BeAl6O10 (beryllium hexaaluminate) (P2_1/c, monoclinic) by r²SCAN0 → cell volume per atom 8.5 Å3/atom
cubic Laves phase LuAl2 (Fd-3m) by rVV10 → cell volume per atom 19.2 Å3/atom
WOCl4 (tungsten tetrachloride oxide) (I4, tetragonal) by SCAN → cell volume per atom 24.9 Å3/atom; vs experiment: volume 23.94 Å³/atom (diffraction)
NiLu (Pnma, orthorhombic) by vdW-DF-cx → cell volume per atom 18.0 Å3/atom
Ni2HfGa (Fm-3m) by BEEF-vdW → cell volume per atom 14.2 Å3/atom; vs experiment: volume 13.81 Å³/atom (diffraction)
antifluorite dimagnesium plumbide by PBEsol, at 300 K with vibrations, on the crystal relaxed again in that → cell volume per atom 27.2 Å3/atom; vs experiment: volume 26.62 Å³/atom (diffraction)
θ-Al13Fe4 by r²SCAN → cell volume per atom 14.1 Å3/atom
altaite (lead monotelluride) by vdW-DF-cx → cell volume per atom 33.8 Å3/atom; vs experiment: volume 33.60 Å³/atom (diffraction)
α-bismuth sesquioxide (P2_1/c, monoclinic) by B3LYP → cell volume per atom 18.1 Å3/atom; vs experiment: volume 16.47 Å³/atom (diffraction)
K2Si4O9 (P63/m) by B3LYP → cell volume per atom 12.4 Å3/atom; vs experiment: volume 12.00 Å³/atom (diffraction)
chalcopyrite lithium indium ditelluride (I-42d, tetragonal) by GGA-PBE → cell volume per atom 34.4 Å3/atom
orthorhombic perovskite scandium orthoaluminate by revPBE → cell volume per atom 9.7 Å3/atom; vs experiment: volume 9.30 Å³/atom (283 K, diffraction)